compound; space group; case; theory; result; lab value
rock-salt PbSe; Fm-3m, cubic; at 6 gigapascals; DFT (PBEsol); "a 5.916 Å; mass density 9.179 g/cm³; average nearest-neighbour interatomic distance 2.958 Å; minimum first-shell coordination distance d_min of Pb 2.958 Å; distance from Pb to its farthest first-shell neighbor 2.958 Å; relative volume change -8.931 %"; PbSe (cubic, Fm-3m) at ambient pressure: a = 6.117 Å, density = 8.15 g/cm³
GaAlNAs; P3m1; -; DFT (PBEsol); "a 3.564 Å; lattice parameter c 5.981 Å; mass density 4.686 g/cm³; average nearest-neighbour interatomic distance 2.059 Å"; -
CdZnSe2; P-4m2, tetragonal; -3% uniaxial deformation along [001]; DFT (PBEsol); "a 4.170 Å; lattice parameter c 5.738 Å; mass density 5.586 g/cm³; average nearest-neighbour interatomic distance 2.494 Å; minimum first-shell coordination distance d_min of Zn 2.455 Å; distance from Zn to its farthest first-shell neighbor 2.455 Å"; -
β-MoB2; R-3m, rhombohedral; (0001) biaxial strain, ε = +1%; DFT (PBEsol); "a 3.030 Å; lattice parameter c 20.70 Å; mass density 7.118 g/cm³; average nearest-neighbour interatomic distance 1.940 Å; minimum first-shell coordination distance d_min of Mo 2.209 Å; distance from Mo to its farthest first-shell neighbor 2.357 Å"; "MoB2 (R-3m): a = 3.01 Å (synchrotron XRD at 0.3 GPa); unstrained MoB2 (rhomb, R-3m): density = 7.12 g/cm³"
wurtzite MgSe; -; -; DFT (PBEsol); "a 4.219 Å; lattice parameter c 6.782 Å; mass density 3.280 g/cm³; average nearest-neighbour interatomic distance 2.569 Å; minimum first-shell coordination distance d_min of Se 2.569 Å; distance from Se to its farthest first-shell neighbor 2.576 Å"; "a = 4.145, c = 6.723 Å (hexagonal); MgSe (phase not stated): density = 4.21 g/cm³"
GaBP2; R3m, rhombohedral; -; DFT (PBEsol); "a 3.508 Å; lattice parameter c 17.58 Å; mass density 3.788 g/cm³; average nearest-neighbour interatomic distance 2.067 Å; minimum first-shell coordination distance d_min of Ga 2.247 Å; distance from Ga to its farthest first-shell neighbor 2.333 Å"; -
marcasite-type FeSe2; Pnnm; -1% uniaxial strain along [001]; DFT (PBEsol); "a 4.744 Å; length of lattice vector b 5.699 Å; lattice parameter c 3.513 Å; mass density 7.474 g/cm³; average nearest-neighbour interatomic distance 2.331 Å; minimum first-shell coordination distance d_min of Se 2.331 Å"; "FeSe2 (Pnnm): a = 4.801, b = 5.787, c = 3.586 Å (single crystal, on the paper's own axes); unstrained FeSe2 (ferroselite, Pnnm): density = 7.134 g/cm³ (298 K, X-ray cell volume)"
ZnSiN2; P3m1, trigonal; (0001) biaxial strain, ε = -2%; DFT (PBEsol); "a 2.980 Å; lattice parameter c 5.254 Å; mass density 4.993 g/cm³; average nearest-neighbour interatomic distance 1.766 Å; minimum first-shell coordination distance d_min of Zn 1.926 Å; distance from Zn to its farthest first-shell neighbor 2.069 Å"; -
Ta2Si; I4/mcm, tetragonal; at 8 gigapascals; DFT (PBEsol); "a 6.072 Å; lattice parameter c 4.981 Å; mass density 14.10 g/cm³; average nearest-neighbour interatomic distance 2.558 Å; minimum first-shell coordination distance d_min of Ta 2.593 Å; distance from Ta to its farthest first-shell neighbor 3.216 Å"; "Ta2Si (Al2Cu type, I4/mcm) at ambient pressure: density = 13.56 g/cm³; Ta2Si (tetragonal, I4/mcm) at ambient pressure: a = 6.157 Å"
MgBe2N2; P-3m1, trigonal; -; DFT (PBEsol); "a 2.940 Å; lattice parameter c 5.066 Å; mass density 3.081 g/cm³; average nearest-neighbour interatomic distance 1.851 Å; minimum first-shell coordination distance d_min of Mg 2.203 Å; distance from Mg to its farthest first-shell neighbor 2.203 Å"; a = 2.955, c = 5.088 Å (diffraction)
CdAs2O6; P-31m, trigonal; at 1.5 gigapascals; DFT (PBEsol); "a 4.889 Å; lattice parameter c 4.855 Å; mass density 5.920 g/cm³; average nearest-neighbour interatomic distance 1.906 Å; minimum first-shell coordination distance d_min of Cd 2.299 Å; distance from Cd to its farthest first-shell neighbor 2.299 Å"; CdAs2O6 (P-31m) at ambient pressure: a = 4.827, c = 4.866 Å (293 K, diffraction)
YGa2; P6/mmm, hexagonal; -; r2SCAN meta-GGA; "a 4.172 Å; lattice parameter c 4.144 Å; mass density 6.069 g/cm³; average nearest-neighbour interatomic distance 2.665 Å"; a = 4.2, c = 4.1 Å
B2 ScRu; Pm-3m, cubic; -; DFT (PBEsol); "a 3.165 Å; mass density 7.646 g/cm³; average nearest-neighbour interatomic distance 2.741 Å; average distance from Sc to its 8 nearest neighbors 2.741 Å"; a = 3.203 Å (experimental lattice constant quoted from earlier work), density = 7.4 g/cm³ (B2)
fcc Ca; Fm-3m, cubic; -; DFT (PBEsol); "a 5.456 Å; mass density 1.639 g/cm³; average nearest-neighbour interatomic distance 3.858 Å; average distance from Ca to its 12 nearest neighbors 3.858 Å"; a = 5.58 Å, density = 1.54 g/cm³ (cubic)
AlB2-type YB2; P6/mmm, hexagonal; (0001) biaxial strain, ε = -1.2%; DFT (PBEsol); "a 3.235 Å; lattice parameter c 3.845 Å; mass density 5.268 g/cm³; average nearest-neighbour interatomic distance 2.138 Å; minimum first-shell coordination distance d_min of Y 2.680 Å; distance from Y to its farthest first-shell neighbor 2.680 Å"; unstrained YB2 (AlB2 type, P6/mmm): a = 3.304, c = 3.846 Å, density = 5.07 g/cm³ (calculated from lattice constants, X-ray density)
antifluorite K2S; -; at 1.5 gigapascals; DFT (PBEsol); "a 7.158 Å; mass density 1.996 g/cm³; average nearest-neighbour interatomic distance 3.100 Å; minimum first-shell coordination distance d_min of K 3.100 Å; distance from K to its farthest first-shell neighbor 3.100 Å; relative volume change -6.128 %"; "K2S (Fm-3m) at ambient pressure: density = 1805 kg/m³, or 1.805 g/cm³ (287 K); K2S (fluorite, Fm-3m) at ambient pressure: a = 7.39 Å (X-ray diffraction)"